Simulation summary

## FrGaO2 (space group I-42d)
r2SCAN0 results
calculated direct gap E_g,dir: 5.893 eV

## Ca2SSe (space group R-3m), -1.5% uniaxial strain along [0001]
DD-PBE0 results
calculated direct gap E_g,dir: 4.266 eV

## MgCd2Hg2Se5 (space group Imm2), in the MgCd2Hg2S5 lattice
hybrid DFT (HSE06) results
calculated direct gap E_g,dir: 1.286 eV

## GaSb3N3As (space group P3m1)
HSE12s results
remark: doubtful: this method may have relaxed the cell to another structure than the given one
calculated direct gap E_g,dir: 0.806 eV
hole effective mass m_h* harmonically averaged over directions: 0.611 m₀

## GaAl4N5 (space group Imm2)
hybrid DFT (HSE06) results
calculated direct gap E_g,dir: 4.432 eV

## ScAgTe2 (space group P-3m1)
hybrid DFT (HSE06) results
calculated direct gap E_g,dir: 1.720 eV

## SiO2 (space group Pnma)
DFT (r2SCAN) results
calculated direct gap E_g,dir: 6.979 eV
experimental value: SiO2 (P42/mnm): optical gap 8.75 eV (single crystal, 290 K, optical absorption threshold)

## K4SnPbSe2Te2 (space group Pm)
hybrid DFT (HSE06) results
calculated direct gap E_g,dir: 1.704 eV

## BeCd2Te3 (space group P3m1), +2.4% biaxial strain in the (0001) plane
evGW0@r2SCAN results
calculated direct gap E_g,dir: 2.192 eV

## Rb2ZrCl2I4 (space group C2/m), under biaxial strain of +1% in the (001) plane
hybrid DFT (HSE06) results
calculated direct gap E_g,dir: 3.015 eV
elastic strain energy: 0.486 meV atom⁻¹
average in-plane normal stress (+ tensile, − compressive): 0.180 GPa

## RbIF6 (space group R-3), in the CsIF6 lattice
hybrid DFT (HSE06) results
calculated direct gap E_g,dir: 5.137 eV

## ScLiS2 (space group R-3m)
HISS+SOC results
calculated direct gap E_g,dir: 4.220 eV

## PbSnSSe (space group R-3m)
SCAN0 results
calculated direct gap E_g,dir: 0.855 eV

## AlB6N4P3 (space group R3m), +3% (0001) biaxial strain, out-of-plane dimension fixed
vdW-DF-cx results
calculated direct gap E_g,dir: 0.716 eV

## zinc blende CdS, +1.6% strain applied along the [111] axis
DD-r2SCANH results
calculated direct gap E_g,dir: 2.562 eV
experimental value: unstrained CdS (sphalerite, F-43m): band gap 2.4 eV

## CsAu2RhCl6 (space group R-3)
hybrid DFT (HSE06) results
calculated direct gap E_g,dir: 2.748 eV

## Ti2Pt2GeSi (space group R3m), -3% biaxial strain in the (0001) plane
DSH+SOC results
calculated direct gap E_g,dir: 1.938 eV

## AlBN2 (space group Pm), +1% strain applied along the [100] axis
r2SCAN+rVV10 results
calculated direct gap E_g,dir: 3.471 eV

## MgAs2 (space group I4122)
GW (G₀W₀@r2SCAN) results
calculated direct gap E_g,dir: 1.610 eV

## CaZn3SeTe3 (space group R3m)
HSEsol results
calculated direct gap E_g,dir: 2.096 eV

## MgGa4As4Se (space group R3m)
DFT (PBEsol) results
calculated direct gap E_g,dir: 0.331 eV

## TaNbCo2Si2 (space group P-4m2), +1.5% biaxial strain in the (001) plane
hybrid DFT (HSE06) results
remark: doubtful: the step to a band edge, which was taken from another method's bands, may not hold here
calculated direct gap E_g,dir: 1.958 eV

## GaAl2P2As (space group Imm2)
GW (G₀W₀@r2SCAN) results
calculated direct gap E_g,dir: 2.541 eV

## TaAsO5 (space group P4/nmm), -2.4% strain applied along the [110] axis
DSH results
calculated direct gap E_g,dir: 7.549 eV

## HgZn3S2Se2 (space group Pm), uniaxial [100] strain of +3%, laterally clamped
DD-PBE0+SOC results
calculated direct gap E_g,dir: 1.567 eV

## ScAlN2 (space group I41/amd), -4.5% (110) biaxial strain, out-of-plane dimension fixed
DFT (r2SCAN) results
calculated direct gap E_g,dir: 1.056 eV

## Zn3S2Te (space group I-4m2), uniaxial [001] strain of -1.5%, laterally clamped
DD-RSH-CAM results
calculated direct gap E_g,dir: 2.573 eV

## AuAlS2 (space group C2/c), under biaxial strain of +0.75% in the (001) plane
evGW0@PBEsol results
calculated direct gap E_g,dir: 1.885 eV

## Zn7S3Te4 (space group Imm2), +1.5% shear strain between [001] and [100]
hybrid DFT (HSE06) results
calculated direct gap E_g,dir: 1.554 eV
elastic strain energy: 0.632 meV atom⁻¹
τ: 0.544 GPa

## MgBeHg2Te4 (space group I-42m)
r2SCAN+SOC results
calculated direct gap E_g,dir: 0.792 eV

## NbVO5 (space group P4/nmm)
hybrid DFT (HSE06) results
calculated direct gap E_g,dir: 3.159 eV

## Na2YBiTe4 (space group P2/m), -1% biaxial strain in the (100) plane
hybrid DFT (HSE06) results
calculated direct gap E_g,dir: 2.122 eV